| Formula | Space group | Case | Theory | Remark | Result | experimental value |
|---|---|---|---|---|---|---|
| SrY2Cl8 | P4/mmm | - | HSE06 | - | cell volume per atom 27.2 Å³ per atom | - |
| In3AlAs2Sb2 | P3m1, No. 156 | - | MACE-MPA-0 (machine-learned potential) | - | incompressibility 45 GPa | - |
| BeCd3TeS3 | Amm2 | - | PBEsol | without LO-TO splitting | highest phonon wavenumber at q = 0 (without LO–TO splitting) 516 cm^-1 | - |
| BaNdV2O5 | P4/mmm, No. 123 | constrained to the BaNdMn2O5 lattice | PBEsol | - | largest on-site spin moment 2.963 μ_B | - |
| Sn3Si2 | R-3m | at 2 GPa | optPBE-vdW | - | near-Fermi-level density of states (DOS, window half-width ≈ 0.2 eV) 0.056 states/eV per atom | - |
| C5H6N2O4 | P-1, No. 2 | - | HSE06+D3 | - | calculated band gap Eg 4.96 eV | - |
| ordered CdS0.75Te0.25 | Pm, No. 6 | - | PBEsol | - | cell volume per atom 26.8 Å³ per atom | - |
| BaPbBr | R-3m, No. 166 | - | r²SCAN+D3(BJ) | - | incompressibility 30 GPa | - |
| Ir7Sn | Fm-3m, No. 225 | uniaxial strain ∥ [110]: +2.4%, transverse dimensions constant | HSE06 | - | calculated band gap Eg 0.00 eV | - |
| Mg2CdZnS4 | P1, No. 1 | - | PET-OMat-S (machine-learned potential) | - | cell volume per atom 23.1 Å³ per atom | - |
| NiAgAl4 | P3m1, No. 156 | - | MS-B86bl | - | formation energy -0.18 eV atom⁻¹ | - |
| GaSCl | Amm2 | +0.75% biaxial strain in the (001) plane | LDA | - | orientationally averaged effective hole mass (harmonic average) 2.387 m_0 | - |
| ordered In0.5Al0.5Cl3 | C2, No. 5 | - | DD-PBE0 | - | calculated band gap Eg 6.61 eV | - |
| LiSb3O4Br2 | Amm2, No. 38 | (100) biaxial strain, ε = -1% | r²SCAN+D4+SOC | - | electron band mass 0.54 m_0 | - |
| Zr2S | P63/mmc, No. 194 | 10 GPa | r²SCAN+SOC | - | near-Fermi-level density of states (DOS, window half-width ≈ 0.2 eV) 0.379 states/eV per atom | - |
| C14 YOs2 | P63/mmc | +3.6% biaxial strain in the (0001) plane | r²SCAN+rVV10 | - | near-Fermi-level density of states (DOS, window half-width ≈ 0.4 eV) 0.951 states/eV per atom | - |
| MgTaAu6 | P4/mmm, No. 123 | - | HSE06 | - | second-order elastic constant C33 164.8 GPa; second-order elastic constant C44 49.39 GPa; polycrystalline Poisson's ratio ν (Hill average) 0.399 | - |
| Cu2MgCl4 | Aem2, No. 39 | 2 GPa | TASK | - | calculated band gap Eg 2.86 eV | - |
| Mg3Nb2O8 | C2/m, No. 12 | uniaxial strain ∥ [100]: -3%, transverse dimensions constant | PBEsol | - | 50th-percentile optical transition energy 8.172 eV; E_strain 7.922 meV atom⁻¹; uniaxial stress (tension positive) -6.822 GPa | - |
| TiPtO4 | Imm2 | - | SCAN+rVV10 | - | formation energy -2.11 eV atom⁻¹ | - |
| Al3B3N4As2 | P3m1, No. 156 | (0001) biaxial strain, ε = -0.5% | r²SCAN+rVV10 | - | lattice parameter a 2.935 Å; lattice constant c 17.99 Å; mass per unit volume 3.951 g cm⁻³; average nearest-neighbor distance 1.761 Å; shortest As nearest-neighbour distance 1.941 Å; d_max from As to its first coordination shell 2.021 Å | - |
| Pt3AgGa2 | P4/mmm, No. 123 | - | optB88-vdW | - | near-Fermi-level density of states (DOS, window half-width ≈ 0.2 eV) 0.334 states/eV per atom | - |
| Y2Cu2Ge | Cmmm, No. 65 | - | SevenNet-0 (machine-learned potential) | - | formation energy -0.48 eV atom⁻¹ | - |
| Co3GeO4 | I-42m, No. 121 | - | r²SCAN+rVV10 | - | near-Fermi-level density of states (DOS, window half-width ≈ 0.2 eV) 0.304 states/eV per atom; electron spin polarization in an energy window around EF -83.92 %; largest on-site spin moment 2.276 μ_B | - |
| MgScAl6 | P4/mmm, No. 123 | (001) biaxial strain, ε = +0.5% | PET-OMAD-S (machine-learned potential) | - | cell volume per atom 17.3 Å³ per atom | - |
| TaNb3As2N2 | Cm, No. 8 | 4.5 GPa | r2SCAN | - | calculated band gap Eg 0.00 eV | - |
| TiVPtS6 | Cm, No. 8 | (010) biaxial strain, ε = -3% | PBEsol+SOC | - | total magnetic moment per atom 0.11 Bohr magnetons per atom | - |
| MgV2Se4 | Fd-3m, No. 227 | - | mBEEF | - | near-Fermi-level density of states (DOS, window half-width ≈ 0.4 eV) 0.674 states/eV per atom; electron spin polarization in an energy window around EF 99.07 %; largest on-site spin moment 2.109 μ_B | - |
| MgPb3S2Se2 | R3m | - | r2SCAN | - | orientationally averaged effective hole mass (harmonic average) 0.196 m_0 | - |
| CoIn3 | P42/mnm, No. 136 | uniaxial strain ε = +0.75% along [110] | r2SCAN | - | cell volume per atom 20.6 Å³ per atom | unstrained CoIn3 (P42/mnm): volume = 20.70 Å³/atom (diffraction) |
| Na2ScRuO6 | P4/mmm | P4/mmm order with 67% unlike pairs | HSE06 | - | calculated band gap Eg 0.00 eV | - |
| Bi2S2ICl | P3m1, No. 156 | - | rev-vdW-DF2 | - | cell volume per atom 30.3 Å³ per atom | - |